Within BEEF-vdW, tetragonal Zr4Ni (I4/m, no. 87) is found to have an atomic volume of 20.5 A^3/atom.
Within PET-MAD-S 1.6 (machine-learned potential), tetragonal La4MgAgPb2 (P4/nmm, no. 129) (2/2 superlattice) (remark: doubtful: it relaxed to a cell whose proportions differ from the given one's by over 8%) is found to have an atomic volume of 31.0 A^3/atom.
hexagonal NiGe (P6/mmm, no. 191) was studied in PET-OMat-S (machine-learned potential), where its atomic volume equals 14.4 A^3/atom. In the lab, NiGe (Pnma) shows a volume of 13.40 Å³/atom (diffraction).
monoclinic Ag2Au2SnGeO4 (C2, no. 5) (1/1 superlattice) was studied in r2SCAN, where its atomic volume equals 16.4 A^3/atom.
Within PET-MAD-S 1.6 (machine-learned potential), orthorhombic Ag3Sn (Imm2, no. 44) is found to have an atomic volume of 19.0 A^3/atom. In the lab, Ag3Sn (Pmmn) shows a volume of 18.49 Å³/atom (diffraction).
BSiGeAs (I212121) (1 + 1 superlattice) was studied in PET-MAD-S 1.6 (machine-learned potential), where its atomic volume equals 17.0 A^3/atom.
Within LDA, cubic HfAuGa (F-43m, no. 216) is found to have an atomic volume of 19.3 A^3/atom.
Within r2SCAN, SrMgCu2 (P4/mmm) is found to have an atomic volume of 20.8 A^3/atom.
VNiGe (P-6m2) was studied in r2SCAN, where its atomic volume equals 12.7 A^3/atom.
tetragonal CuO (P4_2/mmc, no. 131) was studied in r2SCAN, where its atomic volume equals 10.7 A^3/atom. Experiment gives CuO (C2/c) a volume of 10.13 Å³/atom (diffraction).
Within MS-B86bl, A15 Nb3Ge (Pm-3n) is found to have an atomic volume of 16.9 A^3/atom. As measured, it has a volume of 17.25 Å³/atom (diffraction).
Within r2SCAN, AlInB4 (Pmma) (2 + 2 superlattice) is found to have an atomic volume of 10.1 A^3/atom.